DFT results

Y6Ge2Se3S (P-1), neutral Y vacancy (next to 2 Ge, 1 S and 3 Se), 36-atom cell by HSE06 → density of states within about 0.4 eV of the Fermi level 0.200 states/eV per atom
α-ThCl4 by HISS → theoretical band gap 6.1 eV
LaCrS3 (lanthanum chromium sulfide) (Pnma, no. 62), (0 1 0) facet, 7.5 Å thick film by HSE06 → electron affinity 4.8 eV
intermetallic ZrTiZn4 (F-43m, no. 216), Zn-site Li, 1 in every 16 substituted by GGA-PBEsol → density of states within about 0.4 eV of the Fermi level 0.693 states/eV per atom, spin polarisation near the Fermi level -9.35 %, largest spin moment on one atom 1.212 μB
RbSb (rubidium antimonide) (P212121, no. 19) by GGA-PBEsol → volume 42 Å³/atom; vs measured: volume = 42.17 Å³/atom (diffraction)
intermetallic GdYPd6In (P3m1, no. 156) by HSE06 → net magnetic moment 0.8 μB/atom
HgHI (P1, no. 1) by HSEsol → theoretical smallest direct gap 2.332 eV
Fe3Al2Ge (iron aluminum germanide) (P63/mmc, no. 194) by HSE06 (remark: doubtful: it includes the strain energy of another functional's geometry) → formation energy -0.1 eV/atom
Sc3P2Bi (P63/mmc, no. 194), Sc-site Hf (3-fold site), 1 in every 18 substituted by GGA-PBEsol → density of states within about 0.4 eV of the Fermi level 0.414 states/eV per atom
Zn6Hg4Cd2Te9Se3 (Fmm2, no. 42) by MACE-MPA-0 (machine-learned potential) → formation energy -0.4 eV/atom
W2Mo2GeSi7 (P4mm), neutral Ge-on-Mo antisite (next to 10 Si), 48-atom cell by HSE06 → density of states within about 0.4 eV of the Fermi level 0.158 states/eV per atom
HgSe (mercury selenide) (Pmmn, no. 59), (0 0 1) facet, 6.4 Å thick film by HSE06 → ionization energy 5.4 eV; vs measured: HgSe (F-43m): ionisation energy = 5.8 eV (photoelectric threshold)